- cubic Cr3Sb4O6F6 (space group I23): PBE energy of formation -1.7 eV/atom
- trigonal Au5Ba7P6 (space group P3m1), spin-restricted: PBE energy of formation -0.9 eV/atom
- cubic BeCo2Zr (space group Fm-3m): r²SCAN energy of formation -0.1 eV/atom
- orthorhombic Pt4RbSb2 (space group Cmmm): r²SCAN+rVV10 energy of formation -0.4 eV/atom
- CrMnAs2 (space group Pmn21): PBE energy of formation -0.2 eV/atom
- K2ZnGe3 (space group P6/mmm): r²SCAN energy of formation -0.2 eV/atom
- triclinic NbXeBr5 (space group P-1): r²SCAN+rVV10 energy of formation -0.9 eV/atom
- orthorhombic CrHfGe (space group Pnma): PBE energy of formation -0.4 eV/atom
- monoclinic CoBrCl (space group Cc): r²SCAN energy of formation -0.8 eV/atom
- RbSnP (space group P63mc): HSEsol energy of formation -0.4 eV/atom
- rhombohedral NiCrB2O6 (space group R-3): r²SCAN+U energy of formation -2.2 eV/atom
- RbZn4As3 (space group P-6m2): r²SCAN+rVV10 energy of formation -0.4 eV/atom
- monoclinic ordered Cd0.5Zn0.5Cl2 (space group P2/c): r²SCAN+rVV10 energy of formation -1.4 eV/atom
- monoclinic Zr2Te3I (space group P2_1/m): r²SCAN+rVV10 energy of formation -1.1 eV/atom
- monoclinic Th2NaK3O6 (space group C2/c): r²SCAN energy of formation -2.8 eV/atom
- LaSbSe (space group P4/nmm): HSEsol energy of formation -1.8 eV/atom
- MgRhSi (space group Pnma): r²SCAN energy of formation -0.7 eV/atom
- LuTaO4 (space group I41/amd): PBE energy of formation -3.1 eV/atom
- MnCr2O8 (space group P-1): r²SCAN+U energy of formation -1.6 eV/atom
- monoclinic Bi3Se4Br (space group C2/m): r²SCAN+rVV10 energy of formation -0.5 eV/atom
- Ti2TcSn (space group P4/mmm): r²SCAN energy of formation -0.4 eV/atom
- TiCrC2 (space group P63/mmc): r²SCAN energy of formation -0.2 eV/atom
- RuSe2 (space group P21/m): r²SCAN energy of formation -0.4 eV/atom; vs observed: RuSe2 (Pa-3): formation enthalpy = -162.1 kJ/mol (298.15 K, static decomposition pressures)
- SiC (space group R-3m): PBE energy of formation 0.1 eV/atom; vs observed: SiC (3C, F-43m): formation enthalpy = -0.325 eV/atom (298 K)